Simulation summary

compound	space group	case	theory	remark	result	experiment
rhombohedral BiSbSTe2	No. 160	-	HSE06	-	calculated VBM–CBM gap 0.83 eV	-
HfPtS4	P2/m	-	HSE03	-	calculated lowest direct band-gap energy E_dir 1.567 eV	-
trigonal ScBN2	No. 156	-	HSE06	-	calculated lowest direct band-gap energy E_dir 3.333 eV	-
Pb2ZrTiO6	Pmm2	+3% biaxial strain in the (001) plane	r²SCAN	doubtful: the cells may differ in a second way, such as a distortion that only some of them made, so their differences needn't come from the stated change	CBM effective mass 1.04 m_0	-
HfO2	Pca21	-	PET-MAD-S 1.6 (machine-learned potential)	-	volume per atom 11.1 Å³/atom	HfO2 (P21/c): volume = 11.53 Å³/atom (diffraction)
trigonal ScHfZr3AlN2	No. 156	-	SevenNet-0 (machine-learned potential)	-	volume per atom 17.7 Å³/atom	-
wurtzite InP	P63mc	+1.5% uniaxial strain along [0001]	PBE	-	volume per atom 26.6 Å³/atom	unstrained InP (F-43m): volume = 25.41 Å³/atom (diffraction)
NbOS	-	two-dimensional (2D) nanosheet, -1.2% in-plane biaxial strain	PBEsol	-	electronic density of states near the Fermi level (within about 0.2 eV) 1.168 states/eV per atom; strain energy 5.426 meV atom⁻¹; mean normal membrane stress (tension positive) -2.590 N/m	-